Crystal; Space group; System; Functional; Remark; Result; experimental value
La2Au2GeIn; P3m1; under uniaxial strain of +1% in the [1-100] direction; DFT-r2SCAN; -; "lattice constant a 4.668 Å; lattice constant c 8.106 Å; density 9.400 g/cm³; mean distance to the nearest neighbour 2.872 Å; shortest distance from Au to its first shell of neighbours 2.724 Å; longest distance from Au to its first shell of neighbours 2.755 Å"; -
ordered Ta0.5Nb0.5Ge; R-3m; -; MACE-MPA-0 (machine-learned potential); without LO-TO splitting; top optical phonon 220 cm-1; -
theta-aluminium oxide; -; under uniaxial strain of +1% in the [001] direction; rigid-ion Morse (force field); -; volume 8.9 Å³/atom; unstrained Al2O3 (C2/m): volume 9.37 Å³/atom (diffraction)
TaHf2NbGe4; Pmmm; -; DFT-PBE; -; theoretical band gap 0.00 eV; -
Pt2Pd2GeSi; Cm; -; rev-vdW-DF2; -; density of states within about 0.4 eV of the Fermi level 0.329 states/eV per atom; -
hcp elemental magnesium; P63/mmc; hexagonal close-packed starting structure; DFT-PBE; -; "density of states within about 0.2 eV of the Fermi level 0.422 states/eV per atom; shear modulus (Hill average) 21.72 GPa; Young's modulus (Hill average) 54.56 GPa; elastic constant C11 64.71 GPa; elastic constant C12 23.69 GPa; elastic constant C13 22.01 GPa"; shear modulus 16.7 GPa (polycrystal, 99.9+% purity), Young's modulus 45 GPa (soft), C11 59.3 GPa (single crystal), C12 26.24 GPa (single crystal, 298 K, adiabatic, ultrasonic pulse), C13 20.8 GPa (single crystal)
FeNi; P4/mmm; cell parameters taken from FePt; SCAN; -; theoretical band gap 0.00 eV; -
scrutinyite-type tin(IV) oxide; -; -; DFT-PBEsol; -; bulk modulus 183 GPa; bulk modulus 208 GPa (powder, X-ray diffraction in a diamond anvil cell)
Gd2PtAl12; P4/nbm; -; PBE+U; -; energy of formation -0.37 eV/atom; -
Ga4Al3As6Bi; I-4m2; -; DFT-PBEsol; -; "density 5.045 g/cm³; mean distance to the nearest neighbour 2.483 Å; lattice constant a 4.073 Å; lattice constant c 40.41 Å; mean distance from the Bi site to its 4 nearest neighbours 2.665 Å"; -
H2CdO2; P-3m1; ε = -1.5% along [0001], all other strain components zero; PBE+D3(BJ); -; "lowest optical phonon at the zone centre (negative if imaginary) 238.0 cm⁻¹; mean electronic relative permittivity 3.567; long-wavelength refractive index (mean over directions) 1.889; birefringence (extraordinary less ordinary index) -0.210"; unstrained H2CdO2 (P-3m1): refractive index 1.7 (at 589 nm, least principal value)
NaTl-type LiGa; -; cell parameters taken from LiAl; PBEsol+SOC; doubtful; density of states within about 0.2 eV of the Fermi level 0.160 states/eV per atom; -
MnCoS2; R-3m; under uniaxial strain of -1% in the [0001] direction; TPSS; -; net moment 1.39 μB/atom; -
SrPbZr2O6; Pmm2; -; DFT-PBE; -; "lattice constant a 4.158 Å; lattice constant b 8.349 Å; lattice constant c 4.272 Å; density 6.420 g/cm³; mean distance to the nearest neighbour 2.162 Å; shortest distance from Pb to its first shell of neighbours 2.518 Å"; -
Fe5Co3Pd2; P4/mmm; -; DFT (LDA); -; "spin polarisation near the Fermi level -49.32 %; largest spin moment on one atom 2.650 μB"; -
Ti4C3N; R-3m; biaxially strained by -1.2% in the (0001) plane; DFT-PBEsol; -; "density of states within about 0.2 eV of the Fermi level 0.217 states/eV per atom; energy relative to the unstrained cell 5.639 meV/atom; mean in-plane stress, positive in tension -7.619 GPa"; -